Computed values

| Formula | Symmetry | Method | Remark | Result | observed |
|---|---|---|---|---|---|
| orpiment (As2S3) | - | MS2 | - | longitudinal speed of sound 2.70 km/s; transverse speed of sound 1.62 km/s; Debye temperature 148 K | As2S3 (amorphous): longitudinal speed of sound 2.6 km/s (298 K), transverse speed of sound 1.49 km/s (290 K), Debye temperature 165 K (low-temperature limit) |
| Th3N4 | R-3m, no. 166 | DFT (r2SCAN) | - | volume 17 Å³ per atom | volume 16.94 Å³/atom (diffraction) |
| Fe2MnGa | Fm-3m | B3LYP | - | formation energy 0.0 eV per atom | - |
| wittichenite BiCu3S3 | - | revPBE+D3 | it relaxed far from the starting structure | highest phonon at Γ with LO-TO splitting 379 cm⁻¹ | - |
| MnP-type IrSi | Pnma, no. 62 | BLYP | - | volume 15 Å³ per atom | volume 13.99 Å³/atom (diffraction) |
| huntite-type GdFe3(BO3)4 | - | B3LYP, Reuss's bound, as under hydrostatic pressure | - | bulk modulus 164 GPa | - |
| TlPbI3 | Cmcm | BLYP | - | lattice constant a 4.843 Å; lattice constant b 16.189 Å; lattice constant c 12.339 Å | a = 4.622, b = 14.871, c = 11.814 Å (295 K, powder X-ray diffraction, on the paper's own axes) |
| B2 YRh | - | hybrid DFT (HSE06) | - | lattice constant a 3.418 Å | a = 3.41 Å (CsCl type, 298 K) |